Within PBEsol, an isolated sheet of MoSe2 (in-plane uniaxial ε = +1.2%, ⊥ shortest lattice translation) is found to have a strain energy E_s of 1.379 meV atom⁻¹ and a uniaxial stress (tension positive) of 1.315 N/m. Within SCAN, HfZr2Ti3N6 (space group Cm) (+3% biaxial strain in the (001) plane) is found to have a calculated electronic band gap of 0.00 eV. Cu4MnNi3O8 (space group #166) was studied in PBE+U, where its mean atomic volume equals 9.7 Å³ per atom. Within PBE, GaInN2 (space group #160) (-1.2% (0001) biaxial strain) is found to have a lattice parameter along the a axis of 3.353 Å, a lattice constant c of 16.84 Å, a theoretical density of 6.457 g cm⁻³, a mean distance to the closest neighbouring atom of 2.008 Å, a shortest Ga–neighbor distance in the first coordination shell of 1.939 Å and a distance from Ga to its farthest first-shell neighbor of 2.033 Å. Ga3PAs2 (space group P3m1) (+1.5% shear strain between [0001] and [1-100]) was studied in PBE, where its calculated electronic band gap equals 0.50 eV. Within PBE, Ca6Ni2Sn7 (space group C2/m) is found to have a formation energy of -0.58 eV atom⁻¹. Cd3PbS4 (space group #160) was studied in MACE-MPA-0 (machine-learned potential), where its formation energy equals -0.56 eV atom⁻¹. Within PBEsol, Bi2CdTi (space group #166) is found to have a lattice parameter along the a axis of 3.716 Å, a lattice constant c of 25.23 Å, a theoretical density of 9.551 g cm⁻³ and a mean distance to the closest neighbouring atom of 2.939 Å. Within rSCAN, InN (space group #187) is found to have a mean atomic volume of 13.1 Å³ per atom. In the lab, InN (P63mc) shows a volume of 15.39 Å³/atom (diffraction). Within PBE, C5Si4Sn (space group #119) (applied [100]–[001] shear of +3.6%) (remark: without LO-TO splitting) is found to have an ω_max(Γ) of 865 cm⁻¹. tetragonal SrHfO3 (space group I4/mcm) (+3% biaxial strain in the (001) plane) was studied in PET-OMat-S (machine-learned potential), where its strain energy E_s equals 22.06 meV atom⁻¹ and its direction-averaged in-plane stress σ_ip (positive for tension) equals 8.112 GPa. ReMoO6 (space group Pmm2) (-3% uniaxial strain along [010]) was studied in PBE, where its calculated electronic band gap equals 0.00 eV.